{"formula": "ordered AgBS1.5Se0.5", "sg": "C2", "xc": "PET-OMat-S (machine-learned potential)", "cell volume per atom [Å3/atom]": 17.0}
{"formula": "KAuS", "sg": "Cmcm", "xc": "HSE06+BSE", "lowest direct exciton binding energy [eV]": 0.568}
{"formula": "NiC2N2SeS", "sg": "Cm", "case": "+1.5% uniaxial strain along [010]", "xc": "HSE06 hybrid DFT", "maximum local spin moment [μB]": 1.554}
{"formula": "CaSnP2O8", "sg": "C2/m", "xc": "MACE-MPA-0 (machine-learned potential)", "bulk modulus K [GPa]": 71}
{"formula": "Sc4Y3N7", "sg": "R3m", "xc": "PET-OMat-S (machine-learned potential)", "remark": "without LO-TO splitting", "top zone-centre optical mode [cm⁻¹]": 597}
{"formula": "CrGeS2", "sg": "R-3m", "case": "on the lattice of CrSnS2", "xc": "PBEsol+DMFT", "largest paramagnetic-state d-shell local moment at long times [μB]": 2.996, "maximum short-time (τ = 0) d-shell moment [μB]": 3.239}
{"formula": "SbTeS2", "sg": "P1", "case": "on the lattice of AsTeS2", "xc": "r²SCAN+D3(BJ)", "lowest zone-center optical phonon frequency (negative if imaginary) [cm⁻¹]": 43.89}
{"formula": "Ca2SrO3", "sg": "P-3m1", "xc": "mBEEF", "directionally averaged hole effective mass (harmonic mean) [m_e]": 0.969}
{"formula": "Th3S3H3IBr2", "sg": "Cm", "xc": "MS0", "remark": "doubtful", "electron band mass [m_e]": 1.46}
{"formula": "NaHfZrN3", "sg": "C2/m", "xc": "DFT (PBEsol)", "remark": "doubtful", "electron band mass [m_e]": 0.66}
{"formula": "ordered Cs0.25Na0.25K0.5I", "sg": "P2/m", "xc": "r2SCAN meta-GGA", "formation energy [eV per atom]": -1.75}
{"formula": "Ga5AlP4As2", "sg": "P3m1", "xc": "M06-SX", "computed Eg^dir [eV]": 1.752}
{"formula": "Hg3Zn3SeTe5", "sg": "P3m1", "xc": "r2SCAN meta-GGA", "cell volume per atom [Å3/atom]": 31.0}
{"formula": "HfNi2Si2", "sg": "I4/mmm", "case": "at 10 GPa", "xc": "WC", "lowest zone-center optical phonon frequency (negative if imaginary) [cm⁻¹]": 157.4}
{"formula": "Au2CS3", "sg": "P2_1/m", "xc": "rVV10", "remark": "without LO-TO splitting", "top zone-centre optical mode [cm⁻¹]": 894}
{"formula": "PbSnSSe", "sg": "R3m", "case": "+2.4% biaxial strain in the (0001) plane, other dimensions held", "xc": "PBE0-1/3", "remark": "doubtful: the cells may differ in a second way, such as a distortion that only some of them made, so their differences needn't come from the stated change", "computed Eg^dir [eV]": 1.613}
{"formula": "CaMgPb", "sg": "P4/nmm", "case": "at 2 GPa", "xc": "PET-OMat-S (machine-learned potential)", "lowest zone-center optical phonon frequency (negative if imaginary) [cm⁻¹]": 55.90}
{"formula": "strontium disilicide (SrSi2)", "sg": "R-3m", "xc": "PET-OMat-S (machine-learned potential)", "Debye temperature (elastic) [K]": 403.1, "experimental value": "SrSi2 (P4332): Debye temperature = 380 K (polycrystal, from elastic constants, quoted from Hashimoto et al.)"}
{"formula": "TiWSi4", "sg": "F222", "xc": "rev-vdW-DF2", "N(E) within ~0.2 eV of EF [states/eV per atom]": 0.318}
{"formula": "CsKAs2O4", "sg": "C2", "xc": "r2SCAN meta-GGA", "lowest zone-center optical phonon frequency (negative if imaginary) [cm⁻¹]": -55.05, "average ε∞": 3.117, "static refractive index n(0) averaged over directions": 1.766}
{"formula": "ScRhIr2", "sg": "P4/mmm", "xc": "r2SCAN meta-GGA", "mass per unit volume [g/cm^3]": 14.78, "mean nearest-neighbour distance [Å]": 2.748, "a [Å]": 3.886, "lattice constant c [Å]": 3.962, "avg. NN distance at the Ir site (12 neighbors) [Å]": 2.766}
{"formula": "Cs2PbCl2At2", "sg": "I4/mmm", "xc": "DFT (PBEsol)", "remark": "without LO-TO splitting", "top zone-centre optical mode [cm⁻¹]": 132}
{"formula": "YIn5Bi2O14", "sg": "C2/m", "xc": "r2SCAN meta-GGA", "electron band mass [m_e]": 0.21}
{"formula": "Cu2AgSbTe4", "sg": "C2/m", "xc": "MACE-MPA-0 (machine-learned potential)", "ω_max(Γ) of the simulation cell [cm⁻¹]": 188.9}